crystal	symmetry	system	method	remark	result	observed
FeCoNi	-	(001) surface slab, thickness ≈ 11 Å, indices referred to the ordered cell, Mn substituted for the outermost Fe	HISS	doubtful: the cells may be in different spin or electronic states, so their differences needn't come from the stated change	density of states within about 0.2 eV of the Fermi energy 0.199 states/eV per atom; near-E_F spin polarization -7.73 %	-
UCoSn	P-62m	-	PBEsol+SOC	-	net magnetic moment μ 0.54 μB/atom	saturation moment per atom = 0.4033 μB
Cd2HgS2Se	Cmc2_1	Ga(Hg), 1-in-6 replacement	hybrid DFT (HSE06)	doubtful: it includes the strain energy of another functional's geometry	substitution energy E_sub -0.05 eV	-
Ta3AlC2 MAX phase	-	Cd(Ta) (3-fold site), 1-in-24 replacement	DFT (r2SCAN)	-	substitution energy E_sub 3.65 eV	-